DFT results

When a neutral Ga-on-Rh antisite (site 1 of 2) in MnRh2Ga4 (P4/mmm) (28-atom cell) is calculated with PBEsol+DMFT, the largest lasting magnetic moment of any d shell in the paramagnetic regime is 2.835 μ_B and the maximum equal-time d-shell moment is 3.161 μ_B.

When selenium replacing chlorine in AuBa₂O₂Cl (R3̄m, no. 166) (1/7 substitution) is calculated with BEEF-vdW (remark: doubtful: it includes the strain energy of another functional's geometry), the substitutional energy is 2.9 eV.

We ran revTPSS on Al3InNPAs2 (Pmm2) (remark: doubtful: it includes the strain energy of another functional's geometry) and found that its E_mix (ref. In₄NPAs₂ and Al₄NPAs₂, both Pmm2) is -9.172 meV per atom.

When Sc₂Te₃ (scandium sesquitelluride) (R3̄c, no. 167) is calculated with DFT (PBEsol), the mean atomic volume is 29 A^3/atom. Experimentally, Sc2Te3 (Fddd) has a volume of 29.41 Å³/atom (298 K, diffraction).

We ran r2SCAN meta-GGA on a neutral sulfur monovacancy (next to 6 Sc) in HfSc₃C₂S₂ (P3m1, no. 156) (cell size N_atoms = 32) and found that its average outward movement of the atoms coordinating the defect site is 0.008 angstrom and its maximum displacement of a host atom from its unrelaxed position is 0.025 angstrom.

We ran MS2 on chlorine replacing sulfur (5-fold site) in Ba₂SiO₂S₂ (P2₁/m, no. 11) (1/8 substitution) (remark: doubtful: it includes the strain energy of another functional's geometry) and found that its substitutional energy is 1.0 eV.

We ran OFR2 on a neutral Ca-on-Cd antisite in CaPdCd (Pnma) (24-atom cell, from the pure elements) (remark: doubtful: it includes the strain energy of another functional's geometry) and found that its formation enthalpy is 0.3 eV.

We ran PET-OMAD-S (machine-learned potential) on Cu₃Ca₃AsPSb (P6̄2c, no. 190) and found that its ΔHf is -0.7 eV per atom.

We ran PET-MAD-S 1.6 (machine-learned potential) on SrWO₄ (strontium tungsten oxide) (Cmc2₁, no. 36) and found that its mean atomic volume is 13 A^3/atom.

When VLa₂MgO₆ (R3̄, no. 148) is calculated with HSE06 hybrid DFT, the length of lattice vector a is 5.559 angstrom, the lattice constant c is 13.24 angstrom, the mass density is 6.313 g/cm^3, the average nearest-neighbor distance ⟨dNN⟩ is 2.029 angstrom and the closest atom–atom distance is 1.920 angstrom.

We ran DFT (PBEsol) on the (110) surface of PdAl2 (Fm-3m) (10.4 Å film) and found that its calculated bandgap energy is 0.0 eV.

We ran r2SCAN meta-GGA on a (101̄0) slab of InAuZr (thickness: approx. 12 Å, indexing: ordered cell, substitution: Cu for outermost Au) and found that its net spin moment is 0.1 μB per atom.

We ran r2SCAN meta-GGA on a neutral hafnium monovacancy (next to 8 Fe) in NiFe₂Hf₃ (P4/mmm, no. 123) (cell size N_atoms = 24) and found that its electronic density of states near the Fermi level (within about 0.4 eV) is 0.608 states/eV per atom.

When Ga₂Mo₂Hf (P4/mbm, no. 127) is calculated with DFT (PBEsol), the mean atomic volume is 16 A^3/atom.

We ran DFT (PBEsol) on silver replacing gold in InAuHf (F4̄3m, no. 216) (1/16 substitution) and found that its substitutional energy is 1.3 eV.

When a (010) slab of ZnBeTe₂ (thickness ≈ 8 Å, indexed as {11-20} in the underlying hexagonal cell, S substituted for the outermost Te) is calculated with rev-vdW-DF2, the ionization energy is 5.8 eV.

We ran HSEsol on the (110) surface of Hf2Ti3CN4 (I4mm) (4.4 Å film) and found that its work function is 2.9 eV.

When a neutral molybdenum monovacancy (next to 8 Mo) in RuMo₈ (I4/mmm, no. 139) (27-site supercell, μ_Ru at the Ru-rich limit) is calculated with r2SCAN meta-GGA, the formation enthalpy is 2.7 eV.

When lead replacing aluminum in Al₂Ag₃La (P6/mmm, no. 191) (1/12 substitution) is calculated with HSE06 hybrid DFT, the electronic density of states near the Fermi level (within about 0.4 eV) is 0.467 states/eV per atom.

We ran HSE06 hybrid DFT on titanium replacing indium in ordered YSc₀.₅In₀.₅N₂ (Pmm2, no. 25) (1/4 substitution) (remark: doubtful: the k-mesh, or the interpolation on it, may be too coarse) and found that its calculated largest spacing between adjacent energy levels near the Fermi level is 1.482 eV, its net spin magnetisation per cell is 0.000 μ_B and its max. atomic spin moment ms is 0.000 μ_B.

We ran DFT (PBEsol) on bromine replacing sulfur in ordered Mg₀.₂₅Cd₀.₅Hg₀.₂₅S (I4̄2m, no. 121) (1/16 substitution) and found that its substitutional energy is 0.5 eV.

We ran r2SCAN meta-GGA on CuCo₃Y₈S₄ (Cm, no. 8) and found that its calculated bandgap energy is 0.0 eV.

When Mg14CoGe13O42 (R3) is calculated with r²SCAN+rVV10, the max. atomic spin moment ms is 3.229 μ_B.

When the neutral antimony self-interstitial in ordered AlP₀.₇₅As₀.₁₂₅Sb₀.₁₂₅ (Amm2, no. 38) (32-atom supercell, referenced to the pure elements) is calculated with r2SCAN meta-GGA (remark: doubtful: the cell, or its vacuum, may be too small for this result), the formation enthalpy is 4.3 eV.